formula & space group & functional & theoretical bandgap [eV] & measured \\
\hline
Al$_{5}$Si$_{4}$C$_{4}$N$_{5}$ & P3m1, #156 & DD-r2SCANH & 1.56 & - \\
Li$_{4}$CdGe$_{2}$Te$_{2}$Se$_{5}$ & Cc, #9 & HSE06 & 2.58 & - \\
Be$_{3}$SiPS$_{2}$Cl$_{3}$ & I2$_{1}$2$_{1}$2$_{1}$, #24 & r2SCAN+rVV10 & 3.62 & - \\
KNbO3 & Amm2 & HSE06 & 3.42 & - \\
TiFe$_{3}$Co$_{8}$Si$_{4}$ & Pm$\bar{3}$m, #221 & r²SCAN & 0.00 & - \\
ordered Ge$_{0.25}$Si$_{0.75}$C & P6$_{3}$mc, #186 & DD-RSH-CAM with spin-orbit coupling & 3.43 & - \\
stannite Cu$_{2}$HgSiTe$_{4}$ & - & HSEsol & 0.87 & - \\
AlSnTaO$_{6}$ & P4$_{2}$nm, #102 & HSE06 & 3.95 & - \\
Li2Ag4Be3Ge3S12 & Pc & HSE06 & 3.05 & - \\
ordered In$_{0.5}$Al$_{0.5}$P & I$\bar{4}$2d, #122 & HSE06+D3 & 2.29 & In0.5Al0.5P (alloy, F-43m): smallest direct gap = 2.69 eV (film, 5 K) \\
Sr3Mg4ON4 & C2/m & HSE06 & 2.95 & - \\
MgIn$_{2}$SnSb$_{4}$ & I$\bar{4}$2m, #121 & HSE06 & 0.73 & - \\
ZrO2 & Pbcn & r²SCAN & 4.85 & ZrO2 (phase not stated): band gap = 5.8 eV (gate oxide) \\
pyrochlore Y2Ti2O7 & Fd-3m & HSE06 & 4.50 & - \\
Ba$_{24}$(BO$_{3}$)$_{8}$P$_{7}$F & Cm, #8 & HSE06 & 0.92 & - \\
CdZnAsCl & Pna2$_{1}$, #33 & r²SCAN & 1.51 & - \\